First-principles data

AlIrI2Br4 (C2/c); HSE06; calculated minimum direct energy gap: 3.07 eV; calculated band gap including spin-orbit coupling: 2.76 eV
Cs$_{2}$S$_{2}$ (Pbam); r2SCAN+rVV10; calculated minimum direct energy gap: 2.17 eV
Ba7Hf4O15 (I4/mmm); HSE06; calculated minimum direct energy gap: 3.92 eV
Sr4SnSi (R-3m); HSE06; calculated minimum direct energy gap: 0.74 eV; calculated band gap including spin-orbit coupling: 0.72 eV; mass density: 3.45 g/cm³; decomposition energy ΔE$_{d}$ (compound minus competing phases): 23 meV per atom
MgVO$_{2}$ (R$\bar{3}$m); HSE06; calculated minimum direct energy gap: 3.53 eV
Cs$_{2}$CaGeO$_{4}$ (I$\bar{4}$); HSE06; calculated minimum direct energy gap: 5.10 eV
VO(AsO4) (P42/mbc); HSE06; calculated minimum direct energy gap: 3.90 eV; calculated band gap including spin-orbit coupling: 3.88 eV
Ac$_{4}$GaN$_{5}$ (Cmc2$_{1}$); HSE06; calculated minimum direct energy gap: 1.59 eV; calculated band gap including spin-orbit coupling: 1.47 eV
MgSb2O6 (P42/mnm); HSE06; calculated minimum direct energy gap: 3.27 eV; vs experiment: optical gap = 4.3 eV (powder, optical)
RbGeBr3 (R3m); HSE06+D3; calculated minimum direct energy gap: 1.20 eV; calculated band gap including spin-orbit coupling: 1.11 eV; mass density: 3.98 g/cm³; decomposition energy ΔE$_{d}$ (compound minus competing phases): 19 meV per atom; vs experiment: RbGeBr3 (perovskite): band gap = 2.74 eV
CsZr$_{2}$N$_{3}$ (I4/mmm); HSE06; calculated minimum direct energy gap: 1.91 eV; calculated band gap including spin-orbit coupling: 1.86 eV; mass density: 6.05 g/cm³; decomposition energy ΔE$_{d}$ (compound minus competing phases): 70 meV per atom
DySF (P4/nmm); HSE06 (remark: 4f levels left out); calculated minimum direct energy gap: 2.16 eV
ZnB4N4 (P31m), spin polarization neglected; r2SCAN; calculated minimum direct energy gap: 1.21 eV
Bi3Sc3Mo2Se10S3 (P312); HSE06+D3; calculated minimum direct energy gap: 1.72 eV; calculated band gap including spin-orbit coupling: 0.93 eV; mass density: 6.30 g/cm³; decomposition energy ΔE$_{d}$ (compound minus competing phases): 99 meV per atom
LiPbB$_{5}$O$_{10}$ (P2$_{1}$/c); HSE06; calculated minimum direct energy gap: 1.87 eV
KBa$_{2}$AsO (Pnma); HSE06; calculated minimum direct energy gap: 1.38 eV; calculated band gap including spin-orbit coupling: 1.32 eV